Simulation summary

| crystal | symmetry | system | method | result | measured |
|---|---|---|---|---|---|
| AsGa3P2(1 0 0) surface | I-4m2, no. 119 | 3.9 Å film | DFT-LDA | surface energy 0.75 J/m² | - |
| Cl3Zr | P6_3/mcm, no. 193 | substitutional Hf impurity at the Zr site (HfZr), 16.7% Hf | vdW-DF-cx | DOS near EF (about ±0.4 eV) 0.274 states/eV per atom | - |
| hexagonal B2Ti | - | - | PET-MAD-S 1.6 (machine-learned potential) | volume per atom 8.5 Å³ per atom | volume = 8.59 Å³/atom (diffraction) |
| AlSi2SrZn(11-20) surface | P3m1, no. 156 | 6.2 Å film | PBE+D4 | surface energy 0.95 J/m² | - |